Calculated properties

D023 zirconium trialuminide, substitutional Zn on the Al site (Zn(Al)) (site 2 of 3), Zn doping level: 16.7% by r²SCAN -> electronic density of states near the Fermi level (within about 0.4 eV) 0.281 states/eV per atom
GeSi3C3Sn in Pmm2, orthorhombic by r²SCAN -> heat of formation 0.2 eV per atom
ordered Sn1.5Si1.5N4 in P-6, hexagonal, substitutional O on the N site (O(N)) (next to 3 Si), substituted fraction x = 1/16 by PBEsol0 (remark: doubtful) -> total spin magnetic moment of the cell 0.000 μ_B, largest single-site spin moment (m_max) 0.000 μ_B
Al2SrSi2 (10-11) surface in P-3m1, trigonal, d_slab = 9.7 Å by PW91 (remark: doubtful: it includes the strain energy of another functional's geometry) -> surface formation energy 0.6 J m-2
AuNiMn2Sb2 in R3m, rhombohedral by PBEsol -> average volume per atom 19 Å3/atom
eta2-AlCu in C2/m by EAM (force field) -> average volume per atom 13 Å3/atom; vs measured: volume 14.03 Å³/atom (diffraction)
Ga3P2As (100) surface in I-4m2, tetragonal, d_slab = 3.9 Å by PBEsol -> mean NN distance 2.304 Å, film thickness (nucleus to nucleus) 4.317 Å, minimum interatomic distance 2.273 Å
NiCuAl2 in P4/mmm, (110) surface, 8.2 Å film by PBEsol -> vacuum work function 4.5 eV
sodium carbonate in C2/m, monoclinic by PBEsol -> unit-cell parameter a 8.851 Å, unit-cell parameter b 5.292 Å, c-axis lattice parameter 6.014 Å, crystallographic density D_x 2.564 g cm⁻³, mean NN distance 1.673 Å, lattice angle β of the conventional cell 102.9 deg; vs measured: a = 8.905, b = 5.237, c = 6.045 Å (on the paper's own axes), density 2.533 g/cm³ (given as specific gravity)
A15 Ta3Sb by PBE -> unit-cell parameter a 5.300 Å; vs measured: a = 5.26 Å (A15)
SiGe3S8 in C2, neutral S vacancy (site 1 of 4), 24-atom cell, from the pure elements by PBE -> formation energy 1.3 eV
ordered Sc0.5Al0.25Ga0.25N in Cm, monoclinic by PBE -> crystallographic density D_x 4.830 g cm⁻³, mean NN distance 2.122 Å, unit-cell parameter a 10.22 Å, unit-cell parameter b 3.084 Å, c-axis lattice parameter 5.360 Å, lattice angle β of the conventional cell 99.18 deg
ordered In0.8Al0.2As0.2Sb0.8 in Cm, monoclinic by r²SCAN -> unit-cell parameter a 7.824 Å, unit-cell parameter b 4.527 Å, c-axis lattice parameter 18.66 Å
ordered Sc0.4In0.2Al0.4N in Cm, monoclinic by PBE -> mean interatomic distance between aluminum and its 5 nearest neighbouring atoms 2.085 Å
ordered Al4Sb0.5As2.5Bi in I-42m, tetragonal by mBJ -> electron effective mass 0.14 mₑ
zinc-blende ZnS (110) surface in F-43m, cubic, d_slab = 3.8 Å by HSE06@PBE -> VBM depth below vacuum 6.9 eV; vs measured: ionisation energy 7.5 eV ((110) face, photoemission)
Li2ZrN2 in P-3m1, neutral Li vacancy, 45-atom cell, from the pure elements by MACE-MPA-0 (machine-learned potential) -> formation energy 1.5 eV
ordered In0.5Ga0.5P0.75As0.25 in Cm, monoclinic by vdW-DF-cx (remark: doubtful: it includes the strain energy of another functional's geometry) -> heat of formation -0.2 eV per atom
ordered In0.25Ga0.75Te0.5Se0.5 in P3m1, trigonal, substitutional Ge on the Ga site (Ge(Ga)) (next to 1 Ga and 3 Se), substituted fraction x = 1/12 by PBE+D3(BJ) (remark: doubtful) -> energy of substitution 1.3 eV
PdCoFe2 (110) surface in P4/mmm, tetragonal, d_slab = 3.9 Å by PBE -> surface formation energy 1.9 J m-2
Sc3Cu2AuSi3 in Amm2 by PET-OMAD-S (machine-learned potential) -> G_VRH 74.93 GPa, E_VRH 185.0 GPa, maximum zone-centre phonon frequency ω_max of the modelled cell 359.0 1/cm, alloy formation enthalpy from the P31m parent compounds ScCuSi and ScAuSi -7.266 meV/atom, Poisson's ratio (Hill) 0.235, v_L (polycrystal) 5.815 km/s
TaNbC2 in P-6m2, (11-20) surface, 3.7 Å film by PBEsol+SOC -> electronic density of states near the Fermi level (within about 0.2 eV) 0.312 states/eV per atom
Al2GaScSe6 in R3, rhombohedral, neutral Ga-on-Al antisite (Ga(Al)) (site 1 of 2), 40 atoms per supercell by mBJ -> calculated largest eigenvalue gap in the neighborhood of the Fermi level 1.311 eV, calculated energy separation between the highest filled and lowest empty states 1.311 eV
ordered AlP0.2As0.6Sb0.2 in P1, triclinic, neutral vacant Al site (Va(Al)) (next to 1 As, 1 P and 2 Sb), 30 atoms per supercell by PBEsol -> calculated energy separation between the highest filled and lowest empty states 0.000 eV